Calculated properties

Crystal  Space group  System  Theory  Remark  Atomic volume [Å^3/atom]  expt.
MgAg2SiS4  I-42m  -  PET-OMAD-S (machine-learned potential)  -  21.1  -
ZrNiCu  I4mm  -  r2SCAN meta-GGA  -  14.8  -
Ta3Si4  I4/mmm  -  PET-OMat-S (machine-learned potential)  -  15.4  -
ScB3N4  P-4m2  -  PET-OMat-S (machine-learned potential)  -  7.6  -
ZrTaAu8  Cmmm  -  PET-OMAD-S (machine-learned potential)  -  17.4  -
RbIn4I5  I4/m  +2.25% biaxial strain in the (001) plane  DFT-LDA  -  40.6  -
Mo6PtGa  Pm-3  -  HISS+SOC  -  14.9  -
K3ClBr2  P-3m1  under 0.5 GPa  r2SCAN meta-GGA  -  33.4  -
SnGeTe2  Pm  -  r2SCAN meta-GGA  -  30.9  -
ZrGe2  Fddd  -  r2SCAN+rVV10  -  17.9  ZrGe2 (Cmcm): volume = 17.78 Å³/atom (diffraction)
Co2NbSi2  I4/mmm  (100) biaxial strain, ε = +1.6%  GGA-PBEsol  -  12.7  -
Cs2Ga2SeTe3  C2  -  PBE0+SOC  -  38.6  -
GeSi10C  P3m1  -  GGA-PBEsol  -  18.6  -
InCu2Ga3O6  C2/m  -  r2SCAN+D3(BJ)-ATM  -  11.5  -
LiAgInCl3  Imm2  -  MACE-MPA-0 (machine-learned potential)  -  25.1  -
PdAu7  Fm-3m  -  SG4  -  16.6  -
V3Mo3Pd2  R32  -  GGA-PBEsol  -  14.3  -
Cu2Sn  P-3m1  -  MS-PBEl  doubtful: the cell isn't fully relaxed  15.4  -
Mg2LaAg  F-43m  -  optB86b-vdW  -  24.1  -
Na2Mg2PBi  P4mm  -  r2SCAN meta-GGA  -  24.8  -
argyrodite Li6PO5Cl  -  -  r2SCAN meta-GGA  -  10.6  -
Li6NI3  P-3m1  -  r2SCAN meta-GGA  -  19.9  -
Tl3AsSe3  R3m  under 1.5 GPa  PET-MAD-S 1.6 (machine-learned potential)  -  28.3  Tl3AsSe3 (R3m) at ambient pressure: volume = 28.50 Å³/atom (diffraction)
TiNiSi4  C2/m  -  AM05  -  14.4  -